First-principles data

Measurements on LuAuGe (P63mc) at ambient pressure find a volume of 19.68 Å³/atom (diffraction). Calculations on LuAuGe (space group P6₃mc) (at 4 GPa) with RPBE yield a volume per atom of 20.3 Å^3/atom.
Measurements on LiNbO3 (R3c) find a volume of 10.62 Å³/atom (diffraction). Calculations on ferroelectric lithium niobate with PBE yield a volume per atom of 10.9 Å^3/atom.
When Ca2MgWO6 (P21/c) is measured, the volume is 11.60 Å³/atom (293 K, diffraction). With MACE-MPA-0 (machine-learned potential), we obtain for calcium magnesium tungstate (space group Fm3̄m) a volume per atom of 12.3 Å^3/atom.
In the lab, TiCu (P4/mmm) shows a volume of 14.08 Å³/atom (diffraction). Calculations on TiCu (space group P3m1) with PET-OMAD-S (machine-learned potential) yield a volume per atom of 14.0 Å^3/atom.